MnP3O9 (Pccn): theory against experiment

### Volume
| source | value | notes |
|---|---|---|
| r2SCAN+U | 12.83 Å³/atom | calculated |
| expt. | 12.66 Å³/atom | diffraction |